r2SCAN+rVV10 predicts that ilmenite-type NiO3Ti (remark: not the ground state) has a maximum spin magnetic moment on a single atom of 1.653 Bohr magnetons. In experiments on it, the ordered moment is 2.2 μB (trigonal, for Ni, 4.2 K). WC predicts that the (10-10) surface of Cs2SrMnBr6 (space group P-3m1) (13.3 Å film) has a maximum spin magnetic moment on a single atom of 4.513 Bohr magnetons. r2SCAN meta-GGA predicts that Cu2MnGeS4 (space group I-42m) has a maximum spin magnetic moment on a single atom of 4.315 Bohr magnetons. Experiment gives Cu2MnGeS4 (Pmn21) an ordered moment of 4.3 μB (for Mn, neutron diffraction). HSE06 hybrid DFT gives Ce4Cu4O4STe3 (space group I4mm) a maximum spin magnetic moment on a single atom of 0.965 Bohr magnetons. GGA-PBEsol gives the (0001) surface plane of NiSnO3 (nickel tin oxide) (space group R-3) (9.2 Å film) a maximum spin magnetic moment on a single atom of 1.501 Bohr magnetons. HSE06 hybrid DFT predicts that the neutral Fr self-interstitial (Fr_i) in ClFr2H (space group R-3m) (28-atom cell) has a maximum spin magnetic moment on a single atom of 0.014 Bohr magnetons. DFT-LDA gives the (010) surface of SrNiF4 (space group Cmc21) (7.2 Å film) (remark: not the ground state) a maximum spin magnetic moment on a single atom of 1.664 Bohr magnetons. HISS gives VMo2TaS8 (space group Imm2) a maximum spin magnetic moment on a single atom of 1.610 Bohr magnetons.